[B3LYP] double perovskite La2MnNiO6 (P21/c): average volume per atom = 12 Å³/atom
[DFT (PBE)] β-WB (Cmcm): average volume per atom = 10 Å³/atom; vs experiment: WB (I41/amd): volume 10.27 Å³/atom (diffraction)
[r²SCAN+U+rVV10] Cl8FeOs (P2): average volume per atom = 24 Å³/atom
[r2SCAN meta-GGA] AuCaCu4 (F-43m): average volume per atom = 15 Å³/atom
[r2SCAN meta-GGA] GeO4Ru (I41md): average volume per atom = 10 Å³/atom
[r2SCAN meta-GGA] BCrV (Cmcm): average volume per atom = 10 Å³/atom
[r²SCANh] F3Ge2Li7O6 (Cmc21): average volume per atom = 8 Å³/atom
[r²SCAN+D4] O (C2/m): average volume per atom = 15 Å³/atom
[r2SCAN meta-GGA] LiMn2SSe2 (Cmc21): average volume per atom = 23 Å³/atom
[DFT (PBE)] Mn2Si2Sr (I4/mmm): average volume per atom = 18 Å³/atom
[r2SCAN meta-GGA] LuPa2Pt5Sc2 (P21/m): average volume per atom = 21 Å³/atom
[r2SCAN meta-GGA] Cl2Zn (R-3m): average volume per atom = 22 Å³/atom; vs experiment: Cl2Zn (P21/c): volume 25.33 Å³/atom (diffraction)